Computed values

[r²SCAN] Ni7Rh3 [C2/m, No. 12]: bulk modulus B0 = 225 GPa
[r2SCAN+D4] CSc2 [P-3m1, No. 164]: bulk modulus B0 = 84 GPa
[r²SCAN] B3BeTa4 [Amm2, No. 38]: bulk modulus B0 = 275 GPa
[r²SCAN] Ca2Ga3 [Cmcm]: bulk modulus B0 = 45 GPa
[r2SCAN+rVV10] B4Ca [P4/mbm, No. 127]: bulk modulus B0 = 151 GPa
[r2SCAN+U+rVV10] 2H-AgGaO2: bulk modulus B0 = 166 GPa; vs measured: AgGaO2 (delafossite, R-3m): bulk modulus 172 GPa (powder, high-pressure X-ray diffraction)
[r²SCAN] AsPdS [P2_13, No. 198]: bulk modulus B0 = 110 GPa
[r²SCAN] ordered AgIn0.5Al0.5O2 [P-3m1, No. 164]: bulk modulus B0 = 145 GPa